{"compound": "B2 TiAu", "space_group": "Pm-3m", "method": "DFT-PBE", "DOS within ~0.2 eV of E_F [states/eV per atom]": 1.171, "average Fermi velocity [10⁵ m/s]": 2.726, "electron spin polarization in an energy window around E_F [%]": 24.87, "maximum site-projected spin moment [μ_B]": 0.725, "measured": "TiAu (orthorhombic Pmma): ordered moment 0.15 μB (for Ti, neutron diffraction)"}
{"compound": "Nb2WGe6", "space_group": "C222", "method": "DFT-r2SCAN", "DOS within ~0.2 eV of E_F [states/eV per atom]": 0.299}
{"compound": "fcc Ag", "method": "SCAN", "DOS within ~0.2 eV of E_F [states/eV per atom]": 0.264, "average Fermi velocity [10⁵ m/s]": 14.50}
{"compound": "AgInCuSn", "space_group": "Pm", "system": "at 0.5 GPa", "method": "DFT-PBE", "DOS within ~0.2 eV of E_F [states/eV per atom]": 0.362}
{"compound": "HfGe2", "space_group": "Cmcm", "system": "+1% biaxial strain in the (001) plane", "method": "DFT-PBEsol", "DOS within ~0.2 eV of E_F [states/eV per atom]": 0.267, "strain energy [meV/atom]": 2.187, "mean in-plane stress (negative in compression) [GPa]": 2.077}
{"compound": "CuZr2", "space_group": "C2/m", "system": "-3.6% biaxial strain in the (010) plane, other dimensions held", "method": "DFT-PBE", "DOS within ~0.2 eV of E_F [states/eV per atom]": 0.940}
{"compound": "Hg2SSe", "space_group": "Amm2", "system": "at 1 GPa", "method": "RPBE", "DOS within ~0.2 eV of E_F [states/eV per atom]": 0.370, "average Fermi velocity [10⁵ m/s]": 5.411}
{"compound": "Fe2CoPt", "space_group": "P2/m", "method": "DFT-PBE", "DOS within ~0.2 eV of E_F [states/eV per atom]": 1.011, "average Fermi velocity [10⁵ m/s]": 2.730, "electron spin polarization in an energy window around E_F [%]": -66.24, "maximum site-projected spin moment [μ_B]": 2.772}
{"compound": "L1₁-ordered CuPt", "method": "DFT (LDA)", "DOS within ~0.2 eV of E_F [states/eV per atom]": 0.439, "average Fermi velocity [10⁵ m/s]": 7.207}
{"compound": "Ta3Ge", "space_group": "Pm-3n", "system": "on the lattice of V3Ge", "method": "DFT-PBE", "DOS within ~0.2 eV of E_F [states/eV per atom]": 0.910}
{"compound": "CrFeCoSi", "space_group": "F-43m", "system": "at 10 GPa", "method": "DFT-PBEsol", "DOS within ~0.2 eV of E_F [states/eV per atom]": 0.906, "average Fermi velocity [10⁵ m/s]": 1.666, "electron spin polarization in an energy window around E_F [%]": 12.36, "maximum site-projected spin moment [μ_B]": 2.157}
{"compound": "Al4Se3Te3", "space_group": "P2/m", "system": "-0.75% biaxial strain in the (001) plane", "method": "DFT (LDA)", "DOS within ~0.2 eV of E_F [states/eV per atom]": 0.178}
{"compound": "Nb3Mo3AgAl", "space_group": "Pmm2", "system": "+2.4% uniaxial strain along [010], other dimensions held", "method": "DFT-r2SCAN", "DOS within ~0.2 eV of E_F [states/eV per atom]": 1.033, "strain energy [meV/atom]": 9.031, "applied uniaxial stress (σ > 0 for tension) [GPa]": 7.493}
{"compound": "Cu2Co3Ni3", "space_group": "R-3m", "system": "at 5 GPa", "method": "DFT-PBE", "DOS within ~0.2 eV of E_F [states/eV per atom]": 1.292, "electron spin polarization in an energy window around E_F [%]": -75.80, "maximum site-projected spin moment [μ_B]": 1.825}
{"compound": "NbO2", "space_group": "P4_2/mnm", "system": "on the lattice of VO2", "method": "RPBE", "DOS within ~0.2 eV of E_F [states/eV per atom]": 0.535}
{"compound": "Ca2WReO6", "space_group": "Fm-3m", "method": "SCAN", "DOS within ~0.2 eV of E_F [states/eV per atom]": 0.296}
{"compound": "AgCuAl2", "space_group": "P-6m2", "method": "DFT (LDA)", "DOS within ~0.2 eV of E_F [states/eV per atom]": 0.227, "average Fermi velocity [10⁵ m/s]": 9.094}
{"compound": "Hf2ZrMoN4", "space_group": "P4mm", "method": "DFT-PBEsol", "DOS within ~0.2 eV of E_F [states/eV per atom]": 0.479}
{"compound": "WMoC2", "space_group": "Pmm2", "system": "+1.6% uniaxial strain along [010], other dimensions held", "method": "DFT-r2SCAN", "DOS within ~0.2 eV of E_F [states/eV per atom]": 0.173, "average Fermi velocity [10⁵ m/s]": 4.897, "strain energy [meV/atom]": 5.435, "applied uniaxial stress (σ > 0 for tension) [GPa]": 10.35}
{"compound": "Ba2TaSnO6", "space_group": "P4/mmm", "system": "+1.2% biaxial strain in the (100) plane", "method": "DFT-PBE", "DOS within ~0.2 eV of E_F [states/eV per atom]": 0.094}
{"compound": "Si4C3Ge", "space_group": "Cm", "method": "optB88-vdW", "DOS within ~0.2 eV of E_F [states/eV per atom]": 0.216}
{"compound": "Hf2NbCr2N5", "space_group": "R3m", "method": "DFT (LDA)", "DOS within ~0.2 eV of E_F [states/eV per atom]": 0.469, "electron spin polarization in an energy window around E_F [%]": 14.16, "maximum site-projected spin moment [μ_B]": 1.895}
{"compound": "CrP", "space_group": "Fm-3m", "method": "DFT-PBE", "DOS within ~0.2 eV of E_F [states/eV per atom]": 0.564, "average Fermi velocity [10⁵ m/s]": 4.735, "electron spin polarization in an energy window around E_F [%]": 52.56, "maximum site-projected spin moment [μ_B]": 2.779, "structural energy difference relative to the Pnma form [meV/atom]": 364.8}
{"compound": "RuNiCu3", "space_group": "I4mm", "method": "DFT-PBE", "DOS within ~0.2 eV of E_F [states/eV per atom]": 1.017, "polarization-averaged intraband plasma energy [eV]": 5.036, "ħω_p,ab [eV]": 5.696, "bare c-axis plasma frequency ω_p,c [eV]": 3.344, "bulk resistivity × MFP, directional mean [10⁻¹⁶ Ω m²]": 7.527, "basal-plane resistivity scaling figure of merit (ρ_0λ) [10⁻¹⁶ Ω m²]": 5.768}